First-principles data

Ga3Al3AsP5 in P1, 2 GPa | PBE+D3+SOC | electron effective mass m* 0.41 m₀
B1 AgCl, -0.75% strain applied along the [110] axis | DFT (LDA) | volume 19 Å³/atom [expt.: unstrained AgCl (Fm-3m): volume 21.33 Å³/atom (diffraction)]
Pt2BeAg in Fm-3m | DFT (PBEsol) | softest optical mode frequency at q = 0 (negative if unstable) 116.7 cm-1
1T-SnSe2, 6 GPa | PBE+D3(BJ) | volume change -11.82 %
Pb2ZnSSe2 in Cm | MACE-MPA-0 (machine-learned potential) | volume 29 Å³/atom
TaNbW2S8 in P-6m2 | DFT (LDA) | E_f -1.1 eV atom⁻¹
Ba2SrHf3O9 in P-3m1 | SevenNet-l3i5 (machine-learned potential) | E_f -3.4 eV atom⁻¹
Hf3PtS8 in R-3m | DFT (PBE) | E_f -1.2 eV atom⁻¹
CoNiGeSi in P4mm, (100) biaxial strain, ε = +1.5% | DFT (PBEsol) | electronic density of states near the Fermi level (within about 0.2 eV) 0.515 states/eV per atom | average band velocity magnitude at EF 3.240 10⁵ m/s | E(ε) − E(0) 2.056 meV per atom | average of the two in-plane principal stresses (tension taken as positive) 1.890 GPa
AgGaTi2O6 in P4/mmm | DFT (PBEsol) | E_f -1.9 eV atom⁻¹
Ga3N2P in P3m1 | PET-OMAD-S (machine-learned potential) | volume 14 Å³/atom
Ag2PdBr4 in P4/mmm | PET-OMAD-S (machine-learned potential) | volume 25 Å³/atom